First-principles data

## BN (P-6m2), -2.4% (0001) biaxial strain
r2SCAN+rVV10 results
ΔE vs. the undeformed cell: 38.78 meV atom⁻¹
⟨σ∥⟩ (tension positive): -30.86 GPa

## NbMoSe2Te2 (P-6m2), under 4.5 GPa pressure
vdW-DF-cx results
V/N: 22 Å³/atom

## Ta3MoO8 (Immm), under 20 GPa pressure
DFT (PBEsol) results
total magnetic moment per atom: 0.1 μB/atom

## layered perovskite Sr2RuO4 (I4/mmm)
vdW-DF-C09 results
total magnetic moment per atom: 0.0 μB/atom

## V4Ni4SnSi3 (P-43m)
MACE-MPA-0 (machine-learned potential) results
V/N: 15 Å³/atom

## BaTiO3 (Pm)
DFT (PBEsol) results
remark: doubtful
lattice parameter along the a axis: 3.967 Å
c lattice constant: 4.071 Å
average distance from each atom to its closest neighbor: 2.087 Å
distance from oxygen to the closest atom in its first coordination shell: 1.840 Å
d_max from O to its first coordination shell: 2.000 Å

## GaAlO3 (R32)
DFT (PBEsol) results
lattice parameter along the a axis: 4.888 Å
c lattice constant: 26.53 Å
ρ: 5.253 g/cm^3
average distance from each atom to its closest neighbor: 1.887 Å
distance from gallium to the closest atom in its first coordination shell: 1.901 Å
d_max from Ga to its first coordination shell: 2.080 Å

## MnCrO3 (R3)
PET-OMat-S (machine-learned potential) results
remark: without LO-TO splitting
highest-frequency Γ mode without LO–TO splitting: 567 cm-1

## NaNO2 (Imm2), +0.8% uniaxial strain along [001]
BLYP+D3(BJ) results
calculated lowest direct band-gap energy E_dir: 2.482 eV
experiment: unstrained NaNO2 (Imm2): optical gap 3.22 eV (77 K, optical absorption onset)

## Cr2SeTe (P-3m1)
PW91 results
total magnetic moment per atom: 2.0 μB/atom

## MnSe (P63/mmc), [0001] axis strained uniaxially by +1%
PET-OMat-S (machine-learned potential) results
V/N: 19 Å³/atom
experiment: unstrained MnSe (P63mc): volume 24.70 Å³/atom (diffraction)

## wurtzite LiF (P63mc), under biaxial strain of +2% in the (11-20) plane, other dimensions fixed
GW (G0W0 from PBE) results
calculated lowest direct band-gap energy E_dir: 11.82 eV
experiment: unstrained LiF (NaCl structure, Fm-3m): band gap 13.6 eV

## BaPbSn2O6 (P4/mmm)
r2SCAN meta-GGA results
me*: 0.25 mₑ

## VMoN2 (P-3m1)
DFT (PBE) results
remark: doubtful: it includes the strain energy of another functional's geometry
E_f: -0.8 eV per atom

## PbSi5C4Ge2 (Pmm2)
DFT (PBEsol) results
remark: doubtful: the average over energy may be far from the value at the Fermi level itself, and can even change the other way
DOS near EF (about ±0.4 eV): 0.145 states/eV per atom

## Ga2S2Se (Imm2), +2.4% biaxial strain in the (100) plane, other dimensions held
DFT (PBE) results
lowest q = 0 optical phonon frequency ν_opt (minus sign if imaginary): 43.90 cm-1

## ordered Ga0.75Al0.25N (P3m1), -1.2% (10-10) biaxial strain
DFT (PBEsol) results
c lattice constant: 10.16 Å
ρ: 5.534 g/cm^3
average distance from each atom to its closest neighbor: 1.913 Å
distance from nitrogen to the closest atom in its first coordination shell: 1.883 Å
d_max from N to its first coordination shell: 1.944 Å
lattice strain perpendicular to the (10-10) planes: 0.779 %

## Ti2CN (P4/mmm), +2% (001) biaxial strain
DFT (PBE) results
electronic density of states at the Fermi level N(EF): 0.344 states/eV per atom
average band velocity magnitude at EF: 5.699 10⁵ m/s
ΔE vs. the undeformed cell: 14.71 meV atom⁻¹
⟨σ∥⟩ (tension positive): 11.04 GPa

## Ni3Cu3Sn2 (Pmm2), +0.5% (001) biaxial strain
DFT (PBE) results
d_max from Cu to its first coordination shell: 2.868 Å

## V2Nb3CN4 (Immm)
PET-OMAD-S (machine-learned potential) results
V/N: 10 Å³/atom

## L10 NiFe (P4/mmm), [100] axis strained uniaxially by +1.5%
DFT-LDA results
total magnetic moment per atom: 1.5 μB/atom
experiment: unstrained NiFe (alloy, Fm-3m): saturation moment per atom 1.64 μB (magnetic induction)

## SrTaNb2O6 (Amm2)
DFT (PBE) results
DOS near EF (about ±0.2 eV): 0.303 states/eV per atom

## TiNiAl2 (Pmn21)
DFT (PBE) results
remark: doubtful: it includes the strain energy of another functional's geometry
E_f: -0.4 eV per atom

## Zr2NiAuIn (Cmmm)
MACE-MPA-0 (machine-learned potential) results
E_f: -0.5 eV per atom

## Sr2PbTiO6 (P4/mmm)
DFT (PBE) results
calculated lowest direct band-gap energy E_dir: 1.220 eV

## Ta2W2Mo3 (C2/m), -0.8% biaxial strain in the (001) plane
PET-OMat-S (machine-learned potential) results
ΔE vs. the undeformed cell: 2.179 meV atom⁻¹
⟨σ∥⟩ (tension positive): -2.687 GPa

## SnZr5N8 (R-3m)
DFT (PBE) results
V/N: 14 Å³/atom

## BAs (P63/mmc)
rev-vdW-DF2 results
lattice parameter along the a axis: 3.389 Å
ρ: 3.892 g/cm^3
average distance from each atom to its closest neighbor: 1.956 Å
experiment: BAs (F-43m): density 5.22 g/cm³

## PbSnSeTe (R3m)
r2SCAN meta-GGA results
remark: doubtful
direction-averaged hole mass mh (harmonic mean): 0.095 mₑ

## Mg2GeSiO6 (R3)
rigid-ion Morse (force field) results
V/N: 10 Å³/atom

## InGa5P5As (P3m1), -1% uniaxial strain along [0001]
PET-MAD-S 1.6+D3(BJ) (machine-learned potential) results
ΔE vs. the undeformed cell: 0.963 meV atom⁻¹
uniaxial normal stress (compression negative): -1.456 GPa

## rutile NiF2 (P42/mnm)
DFT (PBEsol) results
largest single-site spin moment (m_max): 1.614 μB
experiment: ordered moment 2 μB (tetragonal, for Ni, 23 K)